Computed values

With r²SCAN, we obtain for the (010) face of uranium ruthenium boride URuB4 in Cmmm (4.7 Å film) a WF of 3.25 eV.
With LAK, we obtain for silicon at the oxygen position in wurtzite BeO in P6_3mc (1 in 24) (remark: doubtful) a calculated width of the largest electronic gap close to EF of 3.132 eV. In the lab, undoped BeO (wurtzite, P63mc) shows a band gap of 10.6 eV.